Simulation summary

- AlCo in Pmm2, input geometry: Pmm2, No. 25: PBE enthalpy of formation -0.29 eV/atom; vs lab value: AlCo (CsCl type, Pm-3m): formation enthalpy -26.4 kcal/mol
- Ta2Nb3N5 in P-6m2: PBEsol (remark: doubtful: it includes the strain energy of another functional's geometry) enthalpy of formation -1.34 eV/atom
- Al4AsSb3 in P-4m2: PET-MAD-S 1.6 (machine-learned potential) enthalpy of formation -0.33 eV/atom
- AlSc4N5 in C2/m: PBE (remark: doubtful: it includes the strain energy of another functional's geometry) enthalpy of formation -1.70 eV/atom
- Sn2Cu3Ag3 in P-6m2: MACE-MPA-0 (machine-learned potential) enthalpy of formation 0.07 eV/atom
- HfZrMo2N4 in Pmm2: PBEsol enthalpy of formation -1.20 eV/atom
- Bi2SSeTe in R3m, R3m ordered phase, 50% dissimilar pairs: PBE+D3(BJ) enthalpy of formation -0.38 eV/atom
- 2H-SiC, B4-type starting model: LDA (remark: doubtful: it includes the strain energy of another functional's geometry) enthalpy of formation -0.28 eV/atom; vs lab value: SiC (cubic, beta, F-43m): formation enthalpy -65.3 kJ/mol (298.15 K)
- wurtzite GaP: r2SCAN (remark: doubtful: it includes the strain energy of another functional's geometry) enthalpy of formation -0.50 eV/atom; vs lab value: GaP (F-43m): formation enthalpy -103 kJ/mol (from red phosphorus, at 298 K, by solution calorimetry in liquid tin)
- SnPbF4 in C222_1, optimized from form 1 of C2221: LDA enthalpy of formation -2.53 eV/atom
- IrPdGeSi in Pmn2_1: PET-OMat-S (machine-learned potential) enthalpy of formation -0.52 eV/atom
- HgMgI4 in P-4m2: PBE+D3(BJ) enthalpy of formation -0.95 eV/atom
- Ir2MoTa in P4/mmm: PBEsol enthalpy of formation -0.45 eV/atom
- SnInAg6 in P4/mmm: PBE enthalpy of formation -0.02 eV/atom
- NaTlSb2Se4 in C2/m: PET-OMAD-S (machine-learned potential) enthalpy of formation -0.48 eV/atom
- Ga4Nb3Ta3 in Amm2: MACE-MPA-0 (machine-learned potential) enthalpy of formation -0.29 eV/atom
- Mn2P2O7 in P2_1/c: PBEsol (remark: not the ground state; doubtful: it includes the strain energy of another functional's geometry) enthalpy of formation -2.03 eV/atom
- Al5As2Sb3 in R3m: PET-OMat-S (machine-learned potential) enthalpy of formation -0.25 eV/atom
- ZnTe in R3m: RPBE enthalpy of formation -0.39 eV/atom; vs lab value: ZnTe (F-43m): formation enthalpy -28.1 kcal/mol (298 K)
- AlGaSe3 in R-3c: PBEsol enthalpy of formation -0.52 eV/atom
- MnFeSn in P63/mmc: r2SCAN (remark: doubtful: it includes the strain energy of another functional's geometry) enthalpy of formation 0.20 eV/atom
- InGaAsN in P3m1: LDA enthalpy of formation 0.09 eV/atom
- NiPtRu2Ge4 in Pm: AM05 (remark: doubtful: it includes the strain energy of another functional's geometry) enthalpy of formation -0.37 eV/atom
- CoFeRb2F6 in Fm-3m: PBE+U enthalpy of formation -2.56 eV/atom
- ZnHg2SeTe2 in Imm2: PET-OMat-S (machine-learned potential) enthalpy of formation -0.28 eV/atom
- SnGe3Si8 in P3m1: LDA (remark: doubtful: it includes the strain energy of another functional's geometry) enthalpy of formation 0.08 eV/atom
- Li8SiGeO8 in Amm2: LDA (remark: doubtful: it includes the strain energy of another functional's geometry) enthalpy of formation -2.40 eV/atom
- CoDy2K3Rb in Cmcm: PBE enthalpy of formation 0.54 eV/atom
- Bi2Sn2Ni3 in C2/m: PET-OMat-S (machine-learned potential) enthalpy of formation -0.07 eV/atom
- cubic Fe3O4: PBE (remark: not the ground state) enthalpy of formation -1.10 eV/atom; vs lab value: formation enthalpy -1118.4 kJ/mol, or -1.6559 eV/atom (magnetite, 298.15 K)
- ZnCo3C in Pm-3m: MACE-MPA-0 (machine-learned potential) enthalpy of formation -0.03 eV/atom
- GaSc3N4 in C2/m: PET-OMAD-S+D3(BJ) (machine-learned potential) enthalpy of formation -1.71 eV/atom